Q: What does PBEsol give for rock-salt uranium nitride?
A: The formation energy from the elements is -1.34 eV per atom.
Measurements on it find a formation enthalpy of -294.6 kJ/mol (298 K).

Task: estimate the r²SCAN+rVV10 result for rutile tin dioxide (P42/mnm).
Answer: formation energy from the elements -1.95 eV per atom
As measured, SnO2 (P42/mnm) has a formation enthalpy of -580.7 kJ/mol (tetragonal, 298 K).

Task: estimate the PBE+D3 result for europium iridium germanide (EuIrGe3) (I4mm).
Answer: mean atomic volume 19.4 A^3/atom

Q: What does r²SCAN+rVV10 give for cesium palladium selenide (Cs2PdSe8) (I41/acd)?
A: The crystal cohesive energy is 3.09 eV per atom.

Q: What does OFR2 give for rock-salt palladium hydride?
A: The a is 4.081 Å.
When PdH (Fm-3m) is measured, a = 4.11 Å (β, NaCl type, extrapolated to stoichiometric PdH).

Q: What does PBE+D3 give for intermetallic HoIr (Pm-3m) (remark: 4f moments left out)?
A: The total magnetic moment per atom is 0.00 μB/atom.

Task: estimate the vdW-DF2 result for rock-salt VN (Fm-3m).
Answer: stiffness matrix element C33 403 GPa, stiffness matrix element C44 114 GPa and stiffness matrix element C66 114 GPa
Measurements on VN (Fm-3m) find a C44 of 133 GPa (film, line-focus acoustic microscopy).

Task: estimate the r²SCANh result for wurtzite-stannite copper zinc silicon sulfide.
Answer: mean atomic volume 18.0 A^3/atom
In the lab, Cu2ZnSiS4 (Pmn21) shows a volume of 18.26 Å³/atom (296 K, diffraction).

Task: estimate the PBE result for monoclinic TaNi3.
Answer: formation energy from the elements -0.37 eV per atom

Task: estimate the LDA result for NaBrO3 (P213).
Answer: sound velocity, longitudinal 4.43 km s⁻¹, shear-wave speed 2.50 km s⁻¹ and ΘD 346 K
As measured, it has a longitudinal speed of sound of 4 km/s (298 K), a transverse speed of sound of 2.236 km/s (cubic, single crystal, 300 K, Hill average of single-crystal constants, adiabatic, ultrasonic pulse) and a Debye temperature of 247 K.

Task: estimate the PBE0 result for MgAgAs-type hafnium nickel tin.
Answer: a 6.072 Å
In experiments on it, a = 6.091 Å (powder XRD).

Q: What does B3LYP give for Ta4AlC3 MAX phase (remark: without LO-TO splitting)?
A: The maximum zone-center phonon frequency (no LO-TO splitting) is 682 1/cm.
Experiment gives Ta4AlC3 (P63/mmc) a highest zone-centre phonon of 685 cm⁻¹ (α, highest Raman-active mode, E1g, Raman spectroscopy).

Task: estimate the optB88-vdW result for Cs (Im-3m).
Answer: a 5.901 Å
Measurements on Cs (Im-3m) find a = 6.05 Å (bcc, equilibrium value at absolute zero).

Q: What does r²SCAN+rVV10 give for zinc gallate spinel (remark: the highest of several)?
A: The zone-center LO phonon frequency is 676 1/cm.

Q: What does vdW-DF3-opt2 give for cubic hafnium(IV) nitride?
A: The mean atomic volume is 10.6 A^3/atom.
Experimentally, it has a volume of 10.75 Å³/atom (diffraction).

Q: What does revPBE give for V2CAs MAX phase?
A: The total magnetic moment per atom is 0.00 μB/atom.

Q: What does r²SCAN-L give for alpha-molybdenum disilicide?
A: The formation energy from the elements is -0.35 eV per atom.
As measured, it has a formation enthalpy of -132 kJ/mol (298 K, Knudsen effusion).

Q: What does vdW-DF-cx give for LiSAF (LiSAF)?
A: The a is 5.118 Å and the c lattice constant is 10.262 Å.
As measured, it has a = 5.084, c = 10.21 Å (LiCaAlF6 type).

Q: What does PBE+D3 give for Ca4LaO(BO3)3 (Cm)?
A: The effective isotropic shear modulus μ is 39.1 GPa, the E (polycrystalline average) is 104 GPa, the orientation-averaged Poisson's ratio is 0.324, the stiffness matrix element C11 is 152 GPa, the stiffness matrix element C12 is 65.0 GPa and the stiffness matrix element C13 is 80.8 GPa.

Task: estimate the MACE-MPA-0 (a learned potential that was trained on PBE), at its own relaxed structure and not DFT's result for intermetallic Li3Al2 (R-3m).
Answer: mean atomic volume 15.9 A^3/atom

Task: estimate the PBEsol result for intermetallic MnGa4 (Im-3m).
Answer: spin moment of manganese 1.01 μ_B
Measurements on it find an ordered moment of 0.8 μB (for Mn, at 1.5 K, by neutron powder diffraction, on a polycrystal).

Q: What does LAK give for fluorite-type lutetium dihydride?
A: The sound velocity, longitudinal is 4.46 km s⁻¹, the shear-wave speed is 2.62 km s⁻¹ and the ΘD is 389 K.
Measurements on LuH2 (Fm-3m) find a Debye temperature of 361 K.

Q: What does rVV10 give for rock-salt rubidium chloride?
A: The bulk modulus K is 19 GPa.
When it is measured, the bulk modulus is 15.6 GPa (ultrasonic).

Task: estimate the r²SCAN, corrected for spin-orbit coupling result for Aurivillius-phase strontium bismuth niobate (Cmc21).
Answer: formation energy from the elements -2.43 eV per atom

Task: estimate the r²SCAN+rVV10 result for rock-salt yttrium monosulfide (Fm-3m).
Answer: formation energy from the elements -2.31 eV per atom

Q: What does PBE0 give for chalcopyrite-type zinc germanium phosphide (remark: of the electrons alone, at long wavelengths)?
A: The RI is 3.07 and the birefringence magnitude is 0.0316.
Experiment gives it a refractive index of 3.09 (chalcopyrite) and a size of the birefringence of 0.039 (single crystal, positive uniaxial).

Task: estimate the vdW-DF-cx result for BeI2 (I41/acd).
Answer: mean atomic volume 32.6 A^3/atom
As measured, it has a volume of 33.01 Å³/atom (diffraction).

Q: What does MS2 give for chalcopyrite ZnSnAs2 (I-42d)?
A: The sound velocity, longitudinal is 4.38 km s⁻¹, the shear-wave speed is 2.47 km s⁻¹ and the ΘD is 277 K.
Experiment gives it a transverse speed of sound of 2.49 km/s and a Debye temperature of 271 K (from data near 4 K, thermal conductivity).

Task: estimate the r2SCAN result for BaZnF4 (Cmc21).
Answer: formation energy from the elements -3.41 eV per atom

Task: estimate the AM05 result for cubic silicon hexaboride (remark: from a calculation that gave no moduli).
Answer: stiffness matrix element C11 418 GPa, stiffness matrix element C12 23.5 GPa, stiffness matrix element C13 23.5 GPa, stiffness matrix element C33 418 GPa, stiffness matrix element C44 -14.5 GPa and stiffness matrix element C66 -14.5 GPa

Q: What does optB88-vdW give for cadmium tetraphosphide (CdP4) (P21/c)?
A: The mean atomic volume is 21.0 A^3/atom.
Experimentally, CdP4 (P21/c) has a volume of 20.67 Å³/atom (diffraction).

Q: What does LDA give for luberoite (Pt5Se4)?
A: The a is 6.530 Å, the cell parameter along the b axis is 4.594 Å, the c lattice constant is 11.019 Å and the beta is 101.38 deg.
In experiments on it, a = 6.584, b = 4.602, c = 11.1 Å (single crystal, X-ray diffraction, on the paper's own axes).